Calculated properties

With HSE06, we obtain for monoclinic HfGe2SiO8 (C2/m, No. 12) a calculated max. energy gap near E_F of 4.363 eV and a calculated electronic gap between occupied and empty levels of 4.363 eV.
With HSE06, we obtain for orthorhombic silicon(IV) oxide (Pmma, No. 51) a calculated max. energy gap near E_F of 7.206 eV and a calculated electronic gap between occupied and empty levels of 7.206 eV. As measured, SiO2 (hexagonal, P3121) has a band gap of 8.9 eV (direct).
Calculations on monoclinic SbSe2 (C2/m, No. 12) with DD-RSH-CAM yield a calculated max. energy gap near E_F of 1.132 eV and a calculated electronic gap between occupied and empty levels of 1.132 eV.
Calculations on P substituting for N (4-fold site) in NaHCN2 (Pbcm) (12.5% P) with B3PW91 yield a calculated max. energy gap near E_F of 4.379 eV and a calculated electronic gap between occupied and empty levels of 4.379 eV.
With DD-r²SCANH, we obtain for a Va_{Se}[0] center (site 1 of 5) in triclinic Zn8SSe7 (P1, No. 1) (supercell size: 32 atoms) a calculated max. energy gap near E_F of 2.876 eV and a calculated electronic gap between occupied and empty levels of 2.876 eV.
Calculations on a Se_{O} center in O1-nickel(IV) oxide (P-3m1, No. 164) (substituted fraction x = 1/18) with evGW0@PBEsol yield a calculated max. energy gap near E_F of 1.241 eV and a calculated electronic gap between occupied and empty levels of 1.241 eV.
Calculations on CdI2-type SiS2 (P-3m1) with DD-r²SCANH yield a calculated max. energy gap near E_F of 2.616 eV and a calculated electronic gap between occupied and empty levels of 2.616 eV.
With LAK, we obtain for Cd substituting for Al (site 1 of 2) in GaAl3As4 (I-42m) (1 in 12) a calculated max. energy gap near E_F of 1.852 eV and a calculated electronic gap between occupied and empty levels of 0.000 eV. Measurements on undoped Ga0.25Al0.75As (alloy, F-43m) find a band gap of 2.0 eV (300 K, indirect, Schottky barrier photoresponse).
Calculations on tetragonal barium zirconium oxide (I4/mcm, No. 140) with HSE06 yield a calculated max. energy gap near E_F of 4.728 eV and a calculated electronic gap between occupied and empty levels of 4.728 eV. In the lab, BaZrO3 (cubic perovskite, Pm-3m) shows a band gap of 4.8 eV (powder, UV-visible spectroscopy).
With PBEsol, we obtain for Ir substituting for Ga in wolframite-type GaTaO4 (P2/c) (25% Ir) a calculated max. energy gap near E_F of 1.377 eV and a calculated electronic gap between occupied and empty levels of 1.377 eV. Experiment gives undoped GaTaO4 (P2/c) a band gap of 4.61 eV (powder, diffuse reflectance).
Calculations on a Va_{O}[0] center (next to 1 Cd, 1 Mg and 2 Zn) in trigonal Zn4CdMgO6 (P3, No. 143) (supercell size: 36 atoms) with AM05 yield a calculated max. energy gap near E_F of 1.567 eV and a calculated electronic gap between occupied and empty levels of 1.567 eV.
With DD-r²SCANH, we obtain for a Pb_{Al} center in paraelectric barium aluminum oxide (8.33% Pb-doped) (remark: doubtful) a calculated max. energy gap near E_F of 3.410 eV. Experimentally, BaAl2O4 (P63) has an optical gap of 6.5 eV (roughly, at 10 K, by ultraviolet excitation spectroscopy, on a powder).
With rVV10, we obtain for a Pb_{Ge} center in rhombohedral GST-124 (R3m, No. 160) (substituted fraction x = 1/4) a calculated max. energy gap near E_F of 0.238 eV and a calculated electronic gap between occupied and empty levels of 0.238 eV.
With B3PW91, we obtain for a neutral Na vacancy in NaFeAlH6 (P312) (72-atom cell) a calculated max. energy gap near E_F of 2.452 eV, a calculated electronic gap between occupied and empty levels of 0.584 eV, a total spin magnetic moment of the cell of 1 Bohr magnetons and a maximum atom-resolved spin moment of 0.189 Bohr magnetons.
Calculations on a P_{O} center in 3R-silver aluminium oxide (substituted fraction x = 1/26) with HSE06 (remark: doubtful) yield a calculated max. energy gap near E_F of 0.822 eV. In experiments on undoped AgAlO2 (3-layer polytype, R-3m), the band gap is 3.2 eV (powder, diffuse reflectance).
With HSE06, we obtain for Hf2MoO6 (P-1) (remark: doubtful) a calculated max. energy gap near E_F of 1.941 eV.
Calculations on orthorhombic Ba4SeTe3 (Pmmm, No. 47) with HSE06+SOC yield a calculated max. energy gap near E_F of 2.102 eV and a calculated electronic gap between occupied and empty levels of 2.102 eV.
With DD-PBE0, we obtain for a Va_{O}[0] center (next to 3 Si) in trigonal Ga2CdSiO6 (P-3m1, No. 164) (supercell size: 40 atoms) a calculated max. energy gap near E_F of 1.995 eV and a calculated electronic gap between occupied and empty levels of 1.995 eV.
With HSE06, we obtain for tetragonal In4CuAg3Te8 (P-4, No. 81) a calculated max. energy gap near E_F of 0.941 eV and a calculated electronic gap between occupied and empty levels of 0.941 eV.
Calculations on a P_{Ga}[0] center (site 3 of 7) in monoclinic AlGa7P7As (Cm, No. 8) (supercell size: 32 atoms) with HSE06 yield a calculated max. energy gap near E_F of 0.376 eV and a calculated electronic gap between occupied and empty levels of 0.000 eV.
With DD-r²SCANH, we obtain for monoclinic LaBa2SbO6 (C2/m, No. 12) a calculated max. energy gap near E_F of 6.919 eV and a calculated electronic gap between occupied and empty levels of 6.919 eV.
Calculations on a neutral Sn vacancy in CaSnN2 (R-3m) (28-atom cell) with HSE06 yield a calculated max. energy gap near E_F of 1.147 eV, a calculated electronic gap between occupied and empty levels of 0.000 eV, a total spin magnetic moment of the cell of 4 Bohr magnetons and a maximum atom-resolved spin moment of 0.448 Bohr magnetons. When undoped CaSnN2 (R-3m) is measured, the band gap is 2.3 eV (UV-vis diffuse reflectance).
With HSE06, we obtain for monoclinic NiCs2As2 (C2/c, No. 15) a calculated max. energy gap near E_F of 1.592 eV and a calculated electronic gap between occupied and empty levels of 1.592 eV.
With HISS, we obtain for triclinic Li9Cs6S2Br13 (P1, No. 1) (distant pair) (remark: doubtful) a calculated max. energy gap near E_F of 2.950 eV.